Simulation summary

## rhombohedral Bi(11-20) surface, 4.6 Å thick
PBEsol+D3(BJ) results
work function: 4.10 eV
measured: Bi (rhombohedral, R-3m): work function = 4.2 eV

## SnBi(1 0 0) surface (I-4m2), 9.3 Å thick
GGA-PBEsol results
work function: 4.20 eV

## MnAu$_4$(1 1 0) surface (I4/m), 9.1 Å thick
LDA results
work function: 5.08 eV

## Pd(1 1 1) surface, 20.5 Å thick
GGA-PBEsol results
work function: 5.37 eV
measured: work function = 5.55 eV ((111) face)

## TaNbP2 (Pmm2), (010) surface, 8.3 Å film
GGA-PBEsol results
work function: 4.67 eV

## C54 TiSi2 (Fddd), (010) surface, 4.1 Å film
GGA-PBE results
work function: 4.43 eV
measured: TiSi2 (Fddd): work function = 4 eV

## SrSnP(1 0 0) surface (P4/nmm), 10.8 Å thick
PW91 results
work function: 3.25 eV

## CoFe(0 0 1) surface (Imma), 7.9 Å thick
GGA-PBEsol results
work function: 5.01 eV

## HfVO$_4$, thin (010)-oriented layer, approximately 13 Å in thickness, {110}-oriented in the parent tetragonal frame, selenium in place of the outermost oxygen
LDA results
work function: 5.35 eV

## W(1 1 0) surface, 9.0 Å thick
optB88-vdW results
work function: 5.05 eV
measured: work function = 5.25 eV (bcc, (110) face, thermionic emission)

## ordered W$_{0.5}$Mo$_{0.5}$(1 0 0) surface (C2/m), 4.4 Å thick
r²SCAN+SOC results
work function: 4.53 eV

## Nb$_3$Mo$_4$(0 0 1) surface (C2/m), 21.3 Å thick
GGA-PBE results
work function: 3.64 eV

## FeSi-type CrSi(0 0 1) surface, 9.1 Å thick
GGA-PBEsol results
remark: doubtful
work function: 4.43 eV
measured: CrSi (P213): work function = 3.47 eV (298 K)

## S-MgCuAl$_2$(0 0 1) surface, 7.0 Å thick
r²SCAN results
work function: 4.05 eV

## ordered Zr$_{0.5}$Ti$_{0.5}$C(0 1 0) surface (Pmmn), 4.5 Å thick
r²SCAN results
remark: doubtful
work function: 3.18 eV

## delta-WN(11-20) surface, 7.1 Å thick
GGA-PBEsol results
work function: 4.60 eV
measured: WN (phase not stated): work function = 5 eV (capacitor top electrode material)

## Au3In, (100) film, about 7 Å thick
GGA-PBE results
work function: 4.76 eV

## PdNiSi$_2$, thin (010)-oriented layer, ≈12-Å-thick layer with the outermost Pd substituted by Pt, indices in the ordered crystal's lattice basis
PW91 results
work function: 4.71 eV

## Sc4AlN5 (C2/m), (100) surface, 18.0 Å film
GGA-PBEsol results
work function: 3.22 eV

## NbMo(1 0 0) surface (Cmmm), 8.1 Å thick
GGA-PBE results
work function: 3.73 eV

## NbSSe (P6$_3$mc), two-dimensional (2D) nanosheet, 2 ML
PBE+D3(BJ) results
remark: doubtful
work function: 5.86 eV

## MgCuSn (F-43m), (110) surface, 8.7 Å film
GGA-PBEsol results
work function: 4.32 eV

## SiTe2 (P-3m1), sheet, 2 layers
PBE+D3(BJ) results
work function: 4.73 eV

## Ni$_2$Cu$_3$(1 1 0) surface (I4/mmm), 3.5 Å thick
GGA-PBEsol results
work function: 4.97 eV

## CrNbC$_2$(11-20) surface (P-6m2), 8.7 Å thick
GGA-PBE results
remark: doubtful
work function: 3.77 eV

## ordered Zr$_{0.5}$Ti$_{0.5}$Si, thin (010)-oriented layer, thickness t ≈ 14 Å (ordered-cell indices)
r²SCAN results
work function: 2.56 eV

## MnFePtCo(1 1 0) surface (P4mm), 8.2 Å thick
GGA-PBE results
work function: 4.74 eV

## Mo3InSe3 (P63/m), (10-10) surface, 15.2 Å film
TPSS results
remark: doubtful
work function: 3.90 eV

## TaW, thin (010)-oriented layer, ~9 Å thick ({110} of the parent cubic lattice), outermost Ta replaced by Al
GGA-PBE results
work function: 4.45 eV

## Pt$_2$Si$_3$(0001) surface (P6$_3$/mmc), 18.2 Å thick
GGA-PBE results
work function: 4.32 eV

## Hf$_4$PtCd(1 0 0) surface (C2/m), 5.8 Å thick
GGA-PBEsol results
work function: 4.01 eV

## Ta$_2$WSi$_6$(0 0 1) surface (C222), 19.6 Å thick
PW91 results
work function: 4.06 eV